DFT results

At the DFT-LDA level, WZ aluminum arsenide (+1.5% shear strain between [0001] and [11-20]) (remark: without LO-TO splitting) shows a highest zone-center phonon of 363 cm⁻¹. As measured, unstrained AlAs (zinc blende, F-43m) has a highest zone-centre phonon of 363 cm⁻¹ (Raman). At the r2SCAN meta-GGA level, half-Heusler NbCoSb (remark: without LO-TO splitting) shows a highest zone-center phonon of 226 cm⁻¹.